At the r2SCAN+rVV10 level, Hf$_{3}$AlN [Cmcm] shows a shear modulus of elasticity of 110 GPa and an elastic modulus of 270 GPa. As measured, Hf3AlN (phase not stated) has a shear modulus of 100 GPa (ceramic) and a Young's modulus of 246 GPa (ceramic).
At the GGA-PBEsol level, TiTaN [Pmn21] shows an E$_{form}$ of -1.3 eV/atom.
According to DD-RSH-CAM, Dy$_{2}$TeS$_{2}$ [Immm] (remark: 4f levels left out) has an offset of the lowest direct gap above the band gap calculated with DD-RSH-CAM of 0.36 eV.
According to r²SCAN, Ba$_{3}$CdNb$_{2}$O$_{9}$ [P$\bar{3}$m1] has a ΔE for the lowest-energy site swap of two unlike atoms of 1.54 eV.
According to HSE, chalcopyrite LiGaTe$_{2}$ has a theoretical bandgap of 2.5 eV. Measurements on LiGaTe2 (I-42d) find a band gap of 2.41 eV.
According to r²SCAN, a (100)-oriented surface of ordered CuIn$_{0.5}$Ga$_{0.5}$Te$_{2}$ [I$\bar{4}$] has a surface energy of 0.6 J m-2.
According to an estimate of Ce³⁺'s light (r2SCAN+U ΔSCF and a learned potential's force constants), GdB2O4(OH) [P21] has a Ce(III) luminescence Stokes shift (est.) of 0.25 eV and an est. emission FWHM per band (Ce³⁺ doublet, 300 K) of 218 meV.
At the HSE level, LiDyO2 [Pnma] (remark: 4f levels left out) shows a theoretical direct band gap of 6.30 eV.